| formula | space group | case | functional | result | experimental value |
|---|---|---|---|---|---|
| lead sesquioxide | #63 | uniaxially strained by +1% along [100] | GGA-PBEsol | lattice parameter along the a axis 3.385 angstrom; unit cell dimension b 11.05 angstrom; c 8.141 angstrom; density ρ 10.09 g/cm^3; mean NN distance 2.249 angstrom; minimum first-shell coordination distance d_min of Pb 2.208 angstrom | unstrained Pb2O3 (P21/c): density = 10.05 g/cm³ (298 K) |
| Mn₄Sc₅Si₆ | #71 | - | GGA-PBE | lattice parameter along the a axis 3.855 angstrom; unit cell dimension b 9.535 angstrom; c 13.17 angstrom | - |
| Ge₂C₃ | #160 | 6 GPa | rVV10 | lattice parameter along the a axis 2.882 angstrom; c 45.87 angstrom; density ρ 5.476 g/cm^3; mean NN distance 1.790 angstrom; minimum first-shell coordination distance d_min of Ge 1.858 angstrom; maximum first-shell bond length around germanium 2.523 angstrom | - |
| SnHgSeTe | #46 | 1.5 GPa | GGA-PBE | lattice parameter along the a axis 7.185 angstrom; unit cell dimension b 7.444 angstrom; c 8.254 angstrom; density ρ 7.913 g/cm^3; mean NN distance 2.849 angstrom; minimum first-shell coordination distance d_min of Se 2.749 angstrom | - |
| V₂Cr₃O₈ | #4 | - | PBE+U | lattice parameter along the a axis 5.989 angstrom; unit cell dimension b 8.497 angstrom; c 6.531 angstrom; conventional unit cell angle β 116.4 deg | - |
| Y2PtZn | P4/mmm | +1% biaxial strain in the (001) plane | GGA-PBE | lattice parameter along the a axis 3.589 angstrom; c 6.953 angstrom; density ρ 8.125 g/cm^3; mean NN distance 3.056 angstrom; minimum first-shell coordination distance d_min of Zn 3.118 angstrom; maximum first-shell bond length around zinc 3.118 angstrom | - |
| NiZr₆Te₂ | #189 | - | LDA | lattice parameter along the a axis 7.597 angstrom; c 3.636 angstrom; density ρ 7.870 g/cm^3; mean NN distance 2.774 angstrom; minimum first-shell coordination distance d_min of Ni 2.571 angstrom; maximum first-shell bond length around nickel 2.571 angstrom | - |
| L10 FePd | P4/mmm | - | GGA-PBEsol | lattice parameter along the a axis 2.665 angstrom; c 3.710 angstrom; density ρ 10.22 g/cm^3; mean NN distance 2.644 angstrom | a = 2.73, c = 3.73 Å (L1_0, small primitive tetragonal cell) |
| NiCo₂Ir | #11 | - | GGA-PBEsol | lattice parameter along the a axis 5.058 angstrom; unit cell dimension b 2.576 angstrom; c 7.034 angstrom; density ρ 13.37 g/cm^3; mean NN distance 2.456 angstrom; conventional unit cell angle β 90.47 deg | - |
| NbHf₃O₈ | #25 | uniaxially strained by -1.5% along [001] | GGA-PBE | lattice parameter along the a axis 3.592 angstrom; unit cell dimension b 7.174 angstrom; c 5.121 angstrom; density ρ 9.519 g/cm^3; mean NN distance 2.057 angstrom; minimum first-shell coordination distance d_min of Nb 2.037 angstrom | - |
| AlInAsSb | #160 | uniaxially strained by -0.5% along [0001] | GGA-PBE | lattice parameter along the a axis 4.400 angstrom; c 21.30 angstrom; density ρ 4.721 g/cm^3; mean NN distance 2.582 angstrom; minimum first-shell coordination distance d_min of Sb 2.691 angstrom; maximum first-shell bond length around antimony 2.858 angstrom | - |
| Cr₂Ti₂ZrN₅ | #160 | - | GGA-PBE | lattice parameter along the a axis 3.061 angstrom; c 36.13 angstrom; density ρ 6.135 g/cm^3; mean NN distance 2.119 angstrom | - |
| NiPt₂Co | #119 | - | GGA-PBEsol | lattice parameter along the a axis 3.689 angstrom; c 7.594 angstrom; density ρ 16.32 g/cm^3; mean NN distance 2.608 angstrom | - |
| VW₃S₈ | #187 | (0001)-plane biaxial strain: -0.75% | PBE+D3(BJ) | lattice parameter along the a axis 3.127 angstrom; c 24.02 angstrom; density ρ 7.012 g/cm^3; mean NN distance 2.386 angstrom; minimum first-shell coordination distance d_min of V 2.338 angstrom; maximum first-shell bond length around vanadium 2.338 angstrom | - |
| Nb₂Zr₂HfN₅ | #160 | (0001)-plane biaxial strain: -1.6% | r²SCAN | lattice parameter along the a axis 3.135 angstrom; c 39.55 angstrom; density ρ 9.127 g/cm^3; mean NN distance 2.226 angstrom; strain along the (0001) plane normal 1.528 % | - |
| Sn₂Cu₃Ag₃ | #25 | - | LDA | lattice parameter along the a axis 4.425 angstrom; unit cell dimension b 5.747 angstrom; c 4.899 angstrom; density ρ 10.02 g/cm^3; mean NN distance 2.698 angstrom | - |
| ordered WS₁.₇₅Se₀.₂₅ | #156 | - | rev-vdW-DF2 | lattice parameter along the a axis 3.186 angstrom; c 24.97 angstrom; density ρ 7.859 g/cm^3; mean NN distance 2.428 angstrom; minimum first-shell coordination distance d_min of S 2.413 angstrom; maximum first-shell bond length around sulfur 2.420 angstrom | - |
| cubic perovskite BiAlO₃ | - | 5 GPa | r²SCAN | lattice parameter along the a axis 3.729 angstrom; density ρ 9.093 g/cm^3; mean NN distance 2.019 angstrom; minimum first-shell coordination distance d_min of Al 1.865 angstrom; maximum first-shell bond length around aluminum 1.865 angstrom; change in cell volume -2.233 % | BiAlO3 (perovskite, R3c) at ambient pressure: density = 8.201 g/cm³ (from unit-cell volume) |
| RuPtO4 | Cmmm | +0.5% uniaxial strain along [010] | GGA-PBEsol | lattice parameter along the a axis 6.363 angstrom; unit cell dimension b 6.398 angstrom; c 3.129 angstrom; density ρ 9.390 g/cm^3; mean NN distance 1.955 angstrom; minimum first-shell coordination distance d_min of Pt 1.993 angstrom | - |
| Ti₂ZrPb₃O₉ | #123 | - | GGA-PBE | lattice parameter along the a axis 4.064 angstrom; c 12.06 angstrom; density ρ 7.939 g/cm^3; mean NN distance 2.151 angstrom | - |
| ScGe₂SbTe₅ | #156 | - | rev-vdW-DF2 | lattice parameter along the a axis 4.214 angstrom; c 17.06 angstrom; density ρ 6.011 g/cm^3; mean NN distance 2.932 angstrom; minimum first-shell coordination distance d_min of Sc 2.887 angstrom; maximum first-shell bond length around scandium 3.016 angstrom | - |
| Ni₂La₃B₂N₃ | #139 | - | r²SCAN | lattice parameter along the a axis 3.757 angstrom; c 19.88 angstrom; density ρ 7.072 g/cm^3; mean NN distance 2.038 angstrom; minimum first-shell coordination distance d_min of La 2.540 angstrom; maximum first-shell bond length around lanthanum 2.657 angstrom | a = 3.712 Å (tetragonal), density = 6.942 g/cm³ (tetragonal, calculated from X-ray cell) |
| CuAu-ordered Ga₀.₅Al₀.₅N | - | (001)-plane biaxial strain: +2% | GGA-PBE | lattice parameter along the a axis 3.231 angstrom; c 4.365 angstrom; density ρ 4.544 g/cm^3; mean NN distance 1.935 angstrom; minimum first-shell coordination distance d_min of N 1.919 angstrom; maximum first-shell bond length around nitrogen 1.981 angstrom | - |
| Ag₂KAsO₄ | #121 | uniaxially strained by -1.5% along [110] | GGA-PBE | lattice parameter along the a axis 5.966 angstrom; c 7.267 angstrom; density ρ 5.058 g/cm^3; mean NN distance 2.039 angstrom; minimum first-shell coordination distance d_min of O 1.737 angstrom; maximum first-shell bond length around oxygen 1.739 angstrom | unstrained Ag2KAsO4 (I-42m): a = 5.903, c = 7.082 Å (293 K, diffraction) |
| VSc₂N₃ | #164 | uniaxially strained by +1.2% along [112̄0] | LDA | lattice parameter along the a axis 3.032 angstrom; c 7.414 angstrom; density ρ 5.106 g/cm^3; mean NN distance 2.120 angstrom; minimum first-shell coordination distance d_min of N 2.067 angstrom; maximum first-shell bond length around nitrogen 2.190 angstrom | - |
| Ti2CN | Pmmm | P4/mmm order | GGA-PBEsol | lattice parameter along the a axis 3.009 angstrom; unit cell dimension b 4.251 angstrom; c 9.019 angstrom; density ρ 5.258 g/cm^3; mean NN distance 2.125 angstrom | - |
| Sn₂GeSi₃N₈ | #5 | (001)-plane biaxial strain: -0.8% | GGA-PBE | lattice parameter along the a axis 9.644 angstrom; unit cell dimension b 6.869 angstrom; c 6.819 angstrom; density ρ 5.159 g/cm^3; mean NN distance 1.799 angstrom; minimum first-shell coordination distance d_min of N 1.741 angstrom | - |
| Mn₂SrLiF₁₁ | #140 | - | PBE+U | lattice parameter along the a axis 8.930 angstrom; c 10.38 angstrom | - |
| sodium bismuth sulfide | #141 | (001)-plane biaxial strain: -2% | GGA-PBEsol | lattice parameter along the a axis 5.509 angstrom; c 11.72 angstrom; density ρ 5.527 g/cm^3; mean NN distance 2.758 angstrom; minimum first-shell coordination distance d_min of Bi 2.758 angstrom; maximum first-shell bond length around bismuth 2.801 angstrom | - |
| VHfO₄ | #4 | spin-polarized, FM | GGA-PBEsol | lattice parameter along the a axis 4.873 angstrom; unit cell dimension b 5.013 angstrom; c 5.028 angstrom; density ρ 8.044 g/cm^3; mean NN distance 1.975 angstrom; conventional unit cell angle β 99.48 deg | - |
| δ′-niobium mononitride | #194 | (0001)-plane biaxial strain: +1% | GGA-PBEsol | lattice parameter along the a axis 2.987 angstrom; c 5.474 angstrom; density ρ 8.394 g/cm^3; mean NN distance 2.202 angstrom; minimum first-shell coordination distance d_min of Nb 2.202 angstrom; maximum first-shell bond length around niobium 2.202 angstrom | unstrained NbN (δ', anti-NiAs type, P63/mmc): a = 2.968, c = 5.549 Å (298 K); unstrained NbN (δ, cubic, B1 (rock-salt), Fm-3m): density = 8.47 g/cm³ (calculated from X-ray lattice constants) |
| InCrO3 | R3c | -2% biaxial strain in the (11-20) plane | GGA-PBE | lattice parameter along the a axis 5.251 angstrom; c 13.60 angstrom; density ρ 6.474 g/cm^3; mean NN distance 2.003 angstrom; minimum first-shell coordination distance d_min of Cr 1.965 angstrom; maximum first-shell bond length around chromium 2.053 angstrom | - |